| Formula | Symmetry | System | Functional | Result | experiment |
|---|---|---|---|---|---|
| Cu$_{3}$B$_{5}$O$_{9}$ | No. 19 | - | r²SCAN | B$_{0}$ 64 GPa | - |
| W$_{3}$SeS$_{5}$ | No. 36 | - | HSE06+D3 | atomic volume 17.1 Å^3/atom | - |
| CsNaBa$_{2}$Hg$_{2}$Se$_{2}$S$_{2}$F$_{2}$ | No. 12 | - | r2SCAN+rVV10 | net spin moment 0.00 μ_B/atom | - |
| Ba$_{3}$BiO$_{5}$ | No. 12 | neutral vacancy on the barium sublattice ($\mathrm{V_{Ba}}$) | r2SCAN+rVV10 | change in net magnetic moment per vacancy 0.00 Bohr magnetons | - |
| HgCd$_{3}$Te$_{4}$ | No. 121 | - | G₀W₀@r2SCAN (with r2SCAN's spin-orbit coupling added) | calculated min. direct gap (G0W0, incl. SOC) 1.02 eV; calculated minimum direct gap minus fundamental gap from G0W0 with spin-orbit coupling 0.00 eV | - |
| TlBaBiTeO$_{6}$ | No. 216 | - | G0W0 with spin-orbit coupling | calculated E$_{gap}$ 2.69 eV | - |
| RbKHf$_{6}$Ti$_{9}$C$_{12}$O$_{6}$ | No. 149 | - | PBEsol | atomic volume 12.0 Å^3/atom | - |
| HgInPSe | No. 160 | - | r2SCAN+rVV10 | formation energy -0.31 eV atom⁻¹ | - |
| α-quartz GeO$_{2}$ | No. 152 | - | r2SCAN+rVV10 | atomic volume 13.2 Å^3/atom | volume 13.53 Å³/atom (diffraction) |
| Fe$_{2}$Ga | No. 164 | - | r²SCAN | highest magnetic moment on any atom 2.62 Bohr magnetons; magnetic polarization J 1.57 T; abs(P(E$_{F}$)) 21 %; FM stabilisation energy against the most favourable competing order 116 meV per magnetic atom | - |
| LuPaO4 | P4/mmm | - | HSE06 | calculated E$_{gap}$ 3.98 eV | - |
| LiCu$_{15}$InB$_{15}$S$_{32}$ | No. 1 | - | B3LYP | atomic volume 15.2 Å^3/atom | - |
| GeSi$_{7}$C$_{8}$ | No. 186 | - | r²SCAN | B$_{0}$ 223 GPa | - |
| Zr4SnB2N2 | Pmmn | - | r²SCAN | formation energy -1.22 eV atom⁻¹ | - |
| Y$_{3}$NiSn$_{2}$ | No. 62 | - | r²SCAN | G 37 GPa; E 95 GPa | - |
| anatase-type ZrO2 | I41/amd | - | PBEsol | ρ$_{calc}$ 4.81 g cm⁻³; energy above the lowest-energy combination of other phases 52 meV/atom | ZrO2 (phase not stated): density 6.1 g/cm³ (ceramic, approximate value) |
| Ba3AgCdS3F3 | C222 | (312) surface | r²SCAN | surface energy σ 0.50 J m-2 | - |
| SrZnSi | No. 187 | - | r²SCAN | B$_{0}$ 55 GPa | - |
| Al2Si2Se7 | C2 | - | r²SCAN | ρ$_{calc}$ 3.86 g cm⁻³; energy above the lowest-energy combination of other phases 36 meV/atom; atomisation energy per atom 3.82 eV atom⁻¹ | - |
| NaTa$_{6}$W$_{7}$Sb$_{2}$ | No. 123 | - | r²SCAN | G 51 GPa; E 138 GPa | - |
| Rb$_{2}$Cr$_{2}$O$_{7}$ | No. 15 | - | r²SCAN | B$_{0}$ 20 GPa | - |
| Nb$_{2}$B(1 1 2) | No. 140 | - | r²SCAN | surface energy σ 2.88 J m-2 | - |
| Tl3ScIn2Se6 | P-3m1 | (10-14) surface | r2SCAN+rVV10 | surface energy σ 0.39 J m-2 | - |
| CuI(0 0 1) | No. 62 | - | r2SCAN+rVV10 | surface energy σ 0.20 J m-2 | - |
| ScSbO$_{3}$(10$\bar{1}$1) | No. 160 | - | r²SCAN | surface energy σ 0.70 J m-2 | - |
| β-V$_{2}$O$_{5}$ | - | - | r2SCAN+rVV10 | B$_{0}$ 66 GPa | V2O5 (Pmmn): bulk modulus 50 GPa |
| GdAg$_{11}$GaAs$_{3}$Se$_{16}$(0 2 1) | No. 8 | - | r²SCAN | surface energy σ 0.23 J m-2 | - |
| LiZn4AuSi4F30 | P-1 | - | r²SCAN | net spin moment 0.00 μ_B/atom | - |
| Cd$_{2}$SiO$_{4}$ | No. 70 | hydrogen interstitial ($\mathrm{H_{i}}$) | derived from HSE06, and from a hydrogen-like model (on r2SCAN's band mass), and from the study of a defect (r2SCAN, against HSE06's band edges) | formation energy of H⁺ with the Fermi level at the H donor level 1.52 eV | - |
| PrTh$_{3}$Al$_{8}$ | No. 59 | - | r²SCAN | ρ$_{calc}$ 6.17 g cm⁻³; energy above the lowest-energy combination of other phases 26 meV/atom; Fermi-level density of states 0.26 per eV per atom | - |
| Rh2CuAuZn2Ge | I4mm | - | r²SCAN | net spin moment 0.00 μ_B/atom | - |
| Ag$_{2}$GaO$_{4}$ | No. 141 | - | r²SCAN | ρ$_{calc}$ 6.33 g cm⁻³; energy above the lowest-energy combination of other phases 182 meV/atom; atomisation energy per atom 3.53 eV atom⁻¹; Fermi-level density of states 0.39 per eV per atom | - |